Simulation summary

[HSE06+BSE] BeHg2Te3 (No. 36): median of the optical transition energies = 3.023 eV
[r2SCAN meta-GGA] PbCd3Se2S2 (No. 1), P1 order with 68% unlike pairs: harmonic average of the effective mass of holes over crystal directions = 0.814 m0
[DFT-LDA] BaAg2TiTeS2Se (No. 1) (remark: doubtful: it includes the strain energy of another functional's geometry): ΔH_f = -1.0 eV atom⁻¹
[HSE06+D3] C4H6N2S2Sn (Pmmn): a = 7.836 Å, b-axis length = 9.628 Å, lattice parameter c = 5.639 Å, calculated density = 2.068 g/cm^3, average nearest-neighbor distance ⟨d_NN⟩ = 1.246 Å [observed: a = 7.769, b = 9.654, c = 5.569 Å (174 K, diffraction, on the paper's own axes)]
[DFT (PBEsol)] FePt4PdAs (No. 123), on the lattice of FePt4PdP (remark: doubtful): MCA energy (positive for easy-axis anisotropy) = -0.418 meV atom⁻¹
[evGW0@r2SCAN] C15H26O3S (No. 1): theoretical band gap E_g = 7.4 eV
[DFT-LDA] TlCdSbBr6 (No. 149): conduction-band effective mass = 1.02 m0
[GFN1-xTB (tight binding)] spinel TiS2, +2% biaxial strain in the (110) plane, other dimensions held: theoretical smallest valence-to-conduction band gap at the same k-point = 0.269 eV
[r2SCAN meta-GGA] AuAlSe2 (No. 122): theoretical smallest valence-to-conduction band gap at the same k-point = 0.584 eV
[HSE06 hybrid DFT] Ti2NbCu6Al3 (P4/mmm), -0.5% biaxial strain in the (001) plane: DOS within ~0.4 eV of E_F = 0.385 states/eV per atom, spin polarization near the Fermi level = 3.12 %, maximum spin magnetic moment on a single atom = 0.864 μB, strain energy per atom = 0.110 meV atom⁻¹, mean in-plane stress σ_∥ (positive = tensile) = -0.480 GPa
[r2SCAN meta-GGA] UPd2Ga2 (No. 139): DOS within ~0.4 eV of E_F = 0.788 states/eV per atom, maximum spin magnetic moment on a single atom = 2.710 μB
[r2SCAN meta-GGA] Si4Ge7C5 (Pm): average distance from the Si site to the atoms in its nearest-neighbour shell = 2.645 Å
[MS0] V4GaGe (No. 123): reflectance R at λ = 589 nm = 53.70 %, index of refraction at 589 nm = 3.950, 589 nm extinction coefficient = 3.102, index of refraction at 193 nm = 1.632, 193 nm extinction coefficient = 2.539
[GAM] In2B2PAs3 (Cm), +0.75% biaxial strain in the (010) plane: volume per atom = 21 Å³ per atom
[DFT (PBEsol)] Cu2In2Te3S (C2), +0.8% uniaxial strain along [001]: strain energy per atom = 0.189 meV atom⁻¹, uniaxial stress (tension positive) = 0.306 GPa
[WC] PbNiBiF (No. 129), -0.75% uniaxial strain along [001] (remark: doubtful: the k-mesh, or the interpolation on it, may be too coarse): DOS within ~0.2 eV of E_F = 0.642 states/eV per atom
[rVV10] Ir2PtPd (No. 123) (remark: without LO-TO splitting): top zone-centre optical mode = 194 cm^-1
[MACE-MPA-0 (machine-learned potential)] Ti9Mn3CN2 (No. 164): bulk elastic modulus = 146 GPa
[r2SCAN+D3(BJ)-ATM] Sc3Hf2N4 (No. 166): DOS within ~0.2 eV of E_F = 0.315 states/eV per atom
[PET-OMAD-S (machine-learned potential)] MgCu5S3Te3 (P3m1): bulk elastic modulus = 67 GPa
[r2SCAN meta-GGA] TaCu5 (Cmmm), on the lattice of TaRh5: DOS within ~0.2 eV of E_F = 0.736 states/eV per atom
[r2SCAN meta-GGA] Sr2HfBiO6 (No. 2): calculated density = 7.468 g/cm^3, average nearest-neighbor distance ⟨d_NN⟩ = 2.171 Å, a = 5.888 Å, b-axis length = 5.889 Å, lattice parameter c = 5.929 Å, ⟨d⟩ from the Sr site to its 12 NNs = 2.981 Å
[r2SCAN meta-GGA] V3NiO8 (No. 8): ΔH_f = -2.3 eV atom⁻¹
[DFT (PBEsol)] Nb2Au4Cd3 (P-3m1): volume per atom = 18 Å³ per atom
[DFT-LDA] PtAu2Ag4 (No. 65) (remark: doubtful: it includes the strain energy of another functional's geometry): ΔH_f = 0.0 eV atom⁻¹
[rev-vdW-DF2] CoNiCl6 (No. 162), +3% uniaxial strain along [0001]: mean lateral strain ε_lat = -0.358 %
[DFT (PBEsol)] Bi8O8Te3S (No. 123), +4.5% shear strain between [110] and [001]: DOS within ~0.4 eV of E_F = 0.042 states/eV per atom, strain energy per atom = 2.796 meV atom⁻¹, shear stress = 1.076 GPa
[rVV10] As2SeSBr2 (No. 6): harmonic average of the effective mass of holes over crystal directions = 1.636 m0
[WC] CsIBr6 (No. 12): ΔH_f = -0.8 eV atom⁻¹
[DFT (PBEsol)] Bi5As4Te (Immm): DOS within ~0.2 eV of E_F = 0.370 states/eV per atom
[HSE06 hybrid DFT] L12 Ni3Fe (No. 221): magnetic moment = 1.5 Bohr magnetons per atom [observed: saturation moment per atom = 1.183 μB (magnetic induction)]
[DFT-LDA] LiGaSnSe4 (No. 39) (remark: doubtful: it includes the strain energy of another functional's geometry): E − E(I-4 ordering) = 43.01 meV atom⁻¹